1. Cu5HgSbO6 (space group P-31c): SevenNet-0 (machine-learned potential) V/N 12.6 Å³ per atom
2. PbZrTe3 (space group R3m): rev-vdW-DF2 V/N 32.2 Å³ per atom
3. rhombohedral Al2CoMnPt4 (space group R-3m): PET-OMat-S (machine-learned potential) V/N 14.5 Å³ per atom
4. Ru7Rh2Pt5 (space group P3m1), +1.6% biaxial strain in the (10-10) plane: DFT (PBEsol) V/N 14.3 Å³ per atom
5. triclinic Se7Te5 (space group P1): r2SCAN+D3(BJ) (remark: doubtful: it relaxed to a cell whose proportions differ from the given one's by over 8%) V/N 30.0 Å³ per atom
6. rhombohedral La2Zn17 (space group R-3m): PET-OMat-S (machine-learned potential) V/N 16.9 Å³ per atom [experiment: volume = 16.89 Å³/atom (diffraction)]
7. hexagonal lead(II) telluride (PbTe) (space group P63/mmc): PET-MAD-S 1.6 (machine-learned potential) V/N 35.5 Å³ per atom [experiment: PbTe (Fm-3m): volume = 33.36 Å³/atom (120 K, diffraction)]
8. monoclinic BaCClNO (space group P21/m): SevenNet-l3i5 (machine-learned potential) V/N 20.3 Å³ per atom